Calculated properties

[PBEsol] ordered Zn0.5Hg0.5S in No. 115, +1.5% uniaxial deformation along [100]: cell length c = 5.630 Å, ρ_calc = 6.173 g/cm3, average nearest-neighbour interatomic distance = 2.389 Å, minimum first-shell coordination distance d_min of S = 2.338 Å, distance from S to its farthest first-shell neighbor = 2.535 Å, mean transverse strain ε_trans = -0.495 %
[PBE] alpha-Zr, (10-10) plane strained biaxially by +2%: cell length c = 5.275 Å, ρ_calc = 6.329 g/cm3, average nearest-neighbour interatomic distance = 3.208 Å, minimum first-shell coordination distance d_min of Zr = 3.208 Å, distance from Zr to its farthest first-shell neighbor = 3.298 Å, out-of-plane strain normal to (10-10) = -1.733 %; vs measured: unstrained Zr (cph, P63/mmc): a = 3.23, c = 5.15 Å; unstrained Zr (α, P63/mmc): density 6.5 g/cm³
[PBEsol] MgCaO2 in No. 166, (11-20) plane strained biaxially by -1%: cell length c = 15.47 Å, ρ_calc = 3.549 g/cm3, average nearest-neighbour interatomic distance = 2.193 Å, minimum first-shell coordination distance d_min of O = 2.153 Å, distance from O to its farthest first-shell neighbor = 2.319 Å, out-of-plane strain normal to (11-20) = 0.639 %
[r2SCAN] TlSe-type In0.5Ga0.5Se, (100) plane strained biaxially by -3%: cell length c = 6.141 Å, ρ_calc = 5.650 g/cm3, average nearest-neighbour interatomic distance = 2.583 Å, minimum first-shell coordination distance d_min of Se = 2.420 Å, distance from Se to its farthest first-shell neighbor = 2.420 Å, out-of-plane strain normal to (100) = 2.554 %; vs measured: unstrained In0.5Ga0.5Se (I4/mcm): a = 8.051, c = 6.317 Å (X-ray diffraction)
[PBE] AgLiClBr in No. 156, (10-10) plane strained biaxially by +3%: cell length c = 7.182 Å, ρ_calc = 3.546 g/cm3, average nearest-neighbour interatomic distance = 2.538 Å, minimum first-shell coordination distance d_min of Li = 2.466 Å, distance from Li to its farthest first-shell neighbor = 2.626 Å, out-of-plane strain normal to (10-10) = -3.894 %
[PBEsol] In2GaSb3 in No. 156, (10-10) plane strained biaxially by +1.5%: cell length c = 11.25 Å, ρ_calc = 5.533 g/cm3, average nearest-neighbour interatomic distance = 2.748 Å, minimum first-shell coordination distance d_min of Sb = 2.676 Å, distance from Sb to its farthest first-shell neighbor = 2.850 Å, out-of-plane strain normal to (10-10) = -1.107 %
[LDA] ordered BaZr0.5Ti0.5O3 in No. 123, -1.2% uniaxial deformation along [100]: cell length c = 4.091 Å, ρ_calc = 6.378 g/cm3, average nearest-neighbour interatomic distance = 2.153 Å, minimum first-shell coordination distance d_min of Ti = 1.948 Å, distance from Ti to its farthest first-shell neighbor = 2.046 Å, mean transverse strain ε_trans = 0.306 %
[PBEsol] NiFe in R-3m, +1% uniaxial strain along [11-20]: cell length c = 12.19 Å, ρ_calc = 8.824 g/cm3, average nearest-neighbour interatomic distance = 2.466 Å, minimum first-shell coordination distance d_min of Fe = 2.466 Å, distance from Fe to its farthest first-shell neighbor = 2.494 Å, mean transverse strain ε_trans = -0.322 %; vs measured: unstrained NiFe (tetrataenite, P4/mmm): density 8.275 g/cm³ (calculated from cell)